{"formula": "ZrTi2SiO8", "sg": "P-1", "xc": "SevenNet-0 (machine-learned potential)", "formation energy [eV/atom]": -2.95}
{"formula": "strontium silver silicide (SrAg2Si2)", "sg": "I4/mmm", "case": "+2% biaxial strain in the (001) plane", "xc": "PBEsol", "volume [Å³/atom]": 20.0, "experiment": "unstrained SrAg2Si2 (I4/mmm): volume 20.11 Å³/atom (diffraction)"}
{"formula": "TiPdSi2", "sg": "Pmc21", "xc": "PBE", "remark": "doubtful: it includes the strain energy of another functional's geometry", "formation energy [eV/atom]": -0.48}
{"formula": "Co-Rh compound Co2Rh", "sg": "P-3m1", "xc": "PBE", "formation energy [eV/atom]": 0.07}
{"formula": "scandium bismuth aluminum oxide (Sc2BiAlO6)", "sg": "R3", "xc": "HSE03", "calculated band gap [eV]": 3.42}
{"formula": "rhombohedral InSe", "case": "+1% biaxial strain in the (0001) plane", "xc": "PET-MAD-S 1.6+D3(BJ) (machine-learned potential)", "remark": "without LO-TO splitting", "highest zone-center phonon [cm-1]": 230, "experiment": "unstrained InSe (γ (3R), R3m): highest zone-centre phonon 225 cm⁻¹ (single crystal, A1 nonpolar mode, Raman scattering)"}
{"formula": "In3GaSe3S", "sg": "P3m1", "case": "at 4 GPa", "xc": "PBE+D3(BJ)", "change in volume [%]": -9.563}
{"formula": "Ti2SiO6", "sg": "C2", "case": "-3% uniaxial strain along [001]", "xc": "AM05", "remark": "doubtful", "electron effective mass [m_e]": 1.52}